Formula  Symmetry  Case  experiment  Method  Result
Ga<sub>2</sub>Se<sub>2</sub>Te  I4<sub>1</sub>md  under biaxial strain of -1.5% in the (001) plane  unstrained Ga2Se2Te (I41md): volume = 28.26 Å³/atom (diffraction)  hybrid DFT (HSE06)  average volume per atom 28.7 Å3/atom
SiO<sub>2</sub>  P6<sub>3</sub>22  -  SiO2 (phase not stated): band gap = 9.0 eV (300 K)  TM  calculated band gap E<sub>g</sub> 5.45 eV
MnPd  P4/mmm  -  MnPd (CuAuI type, P4/mmm): ordered moment = 4.4 μB (for Mn, 298 K, neutron diffraction)  rSCAN  average DOS within approximately ±0.4 eV of the Fermi level 0.361 states/eV per atom; highest spin magnetic moment among all atomic sites 4.021 μ_B
CePd₂Al₃In₅  Cm, #8  under biaxial strain of -1.5% in the (100) plane  -  PET-OMat-S (machine-learned potential)  E(ε) − E(0) 3.004 meV atom⁻¹; mean in-plane stress σ<sub>∥</sub> (positive = tensile) -1.490 GPa
CaSc2SiO6  Cc  -  -  DFT (r2SCAN)  average volume per atom 12.5 Å3/atom
NbMoO5  Amm2  at 2 GPa  -  PBEsol+DMFT  largest persistent d-electron local moment in the paramagnet 0.466 μ_B; instantaneous d-shell moment (maximum over sites) 1.635 μ_B; quasiparticle mass enhancement 1.541
Ga<sub>3</sub>AlNAs<sub>3</sub>  R3m  -  -  DFT-PBEsol  average DOS within approximately ±0.2 eV of the Fermi level 0.080 states/eV per atom
C<sub>6</sub>H<sub>9</sub>N<sub>3</sub>S<sub>2</sub>  P2<sub>1</sub>  -  -  HSE06+D3  calculated band gap E<sub>g</sub> 2.86 eV